Ag2Ga [P-62m], -0.5% biaxial strain in the (0001) plane / DFT (PBE) (remark: doubtful) / DOS within ~0.2 eV of E$_F$: 0.296 states/eV per atom
A15 Zr$_3$Au / DFT (LDA) / DOS within ~0.2 eV of E$_F$: 1.056 states/eV per atom
Sb$_2$B$_3$N$_5$ [R3m, #160], -2% [0001] uniaxial strain / DFT (PBEsol) / ⟨ε$_⊥$⟩: 0.121 %
Sc$_2$TaNbO$_8$ [C2, #5] / LAK / average electron effective mass: 2.28 m_e
Pt2ZnSn [F-43m], at 16 GPa / DFT (PBE) / DOS within ~0.2 eV of E$_F$: 0.455 states/eV per atom / mean magnitude of the group velocity on the Fermi surface: 7.422 10⁵ m/s
WZrS$_3$Se [P3m1, #156], (0001) in-plane biaxial strain of +1.2% / DFT (LDA) (remark: doubtful) / DOS within ~0.2 eV of E$_F$: 0.213 states/eV per atom
MgSnN$_2$ [P$\bar{6}$m2, #187] / DFT (PBE) (remark: doubtful) / DOS within ~0.2 eV of E$_F$: 0.034 states/eV per atom
TaSi$_3$C$_4$ [P3m1, #156] / revPBE / DOS within ~0.4 eV of E$_F$: 0.152 states/eV per atom
FeCo$_9$ [P$\bar{6}$m2, #187], [1$\bar{1}$00] axis strained by +4.5%, remaining dimensions unchanged / DFT (PBE) / nearest-neighbor distance averaged over all atoms: 2.478 Å / shortest Co nearest-neighbour distance: 2.469 Å / distance from cobalt to the furthest atom in its first coordination sphere: 2.597 Å
CoNi$_2$Si$_6$ [Immm, #71], (001) in-plane biaxial strain of +0.75% / DFT (PBEsol) / DOS within ~0.2 eV of E$_F$: 0.152 states/eV per atom / strain energy: 1.431 meV atom⁻¹ / average in-plane stress (tensile positive): 2.511 GPa
ordered Sn$_{0.5}$Ge$_{0.5}$O [P4mm, #99] / rVV10 / calculated E$_g$^dir: 2.057 eV
cubic ZnSe, (001) in-plane biaxial strain of +0.5% / PBEsol0 / calculated E$_g$^dir: 2.472 eV [expt.: unstrained ZnSe (F-43m): band gap 2.58 eV (298 K)]
PtGeAs [F-43m] / DFT (LDA) / elastic modulus C$_{44}$: 22.73 GPa / VRH Poisson's ratio: 0.411 / longitudinal wave velocity of the polycrystalline aggregate: 4.131 km s⁻¹ / v$_t$ (polycrystal): 1.604 km s⁻¹ / elastic Debye temperature θ$_D$: 206.6 K
In$_2$GaSb$_3$ [Imm2, #44] / WC / atomic volume: 32 Å^3/atom
TaNbV$_2$O$_{10}$ [Pm, #6] / DFT (r2SCAN) / calculated bandgap: 2.1 eV
ZrGeSi$_2$O$_8$ [C2/m, #12], at 6 GPa / AM05 / hole effective mass (harmonic mean over directions): 1.472 m_e
Sn$_4$C$_3$Ge [P$\bar{4}$m2, #115] / DFT (PBEsol) (remark: without LO-TO splitting) / ω$_{max}$(Γ): 564 cm^-1
layered LiTiO$_2$ / PET-MAD-S 1.6 (machine-learned potential) / atomic volume: 9 Å^3/atom
Nb$_2$S$_2$SeTe [P3m1, #156] / PBE+D3(BJ) / theoretical density: 6.035 g cm⁻³ / nearest-neighbor distance averaged over all atoms: 2.539 Å / lattice parameter a: 3.406 Å / lattice parameter c: 12.50 Å / mean Nb-site bond distance (CN = 6): 2.579 Å
BiRuV2O6 [R3] / PET-OMat-S (machine-learned potential) (remark: not the ground state) / lowest optical-branch frequency at the BZ center (negative for an imaginary mode): 106.1 cm^-1
FePtPdNi [Pmmm, #47] / LDA (VWN) / magnetic moment: 1.1 μ_B/atom
Sr$_2$N [R$\bar{3}$m, #166] / PBE+D3(BJ) / ΔH$_f$: -0.6 eV per atom
MoSe2, sheet / CHGNet 0.3.0 (machine-learned potential) (remark: without LO-TO splitting) / ω$_{max}$(Γ): 284 cm^-1
ZnGeN$_2$ [P2$_1$/c, #14], +1% [100] uniaxial strain / DFT (LDA) / calculated bandgap: 2.0 eV [expt.: ZnGeN2 (Pna21): band gap 3.4 eV (vapor-liquid-solid grown, photoluminescence)]
Rh2O3(II)-type In$_2$O$_3$, -1.2% [001] uniaxial strain / DFT (PBEsol) / calculated E$_g$^dir: 0.938 eV [expt.: unstrained In2O3 (Ia-3): band gap 2.6 eV]
ordered LiCl$_{0.5}$I$_{0.5}$ [R$\bar{3}$m, #166], (10$\bar{1}$0) in-plane biaxial strain of -1.2% / DFT (PBE) / atomic volume: 22 Å^3/atom
Ag3Cd3Sn2 [Pmm2] / DFT (PBE) / atomic volume: 22 Å^3/atom
Co6AgNi [P-6m2] / LAK / DOS within ~0.2 eV of E$_F$: 0.477 states/eV per atom / spin polarisation near the Fermi level: -50.49 % / maximum atom-resolved spin moment: 1.991 μB
Au$_6$In$_4$SnBi [C2/m, #12], (010) in-plane biaxial strain of -3.6% / DFT (PBE) / atomic volume: 23 Å^3/atom
ScCd [Pm$\bar{3}$m, #221], constrained to the ScPt lattice / DFT (PBEsol) / elastic modulus C$_{44}$: 106.0 GPa / VRH Poisson's ratio: 0.365
CdPtH$_6$ [R$\bar{3}$, #148], at 1.5 GPa / PET-OMAD-S (machine-learned potential) / atomic volume: 9 Å^3/atom
ordered In$_{0.75}$Ga$_{0.25}$P [R3m, #160] / DFT (PBE) / calculated E$_g$^dir: 0.385 eV [expt.: In0.75Ga0.25P (P63mc): band gap 1.6 eV (nanostructure, 10 K, photoluminescence assigned to band-to-band emission)]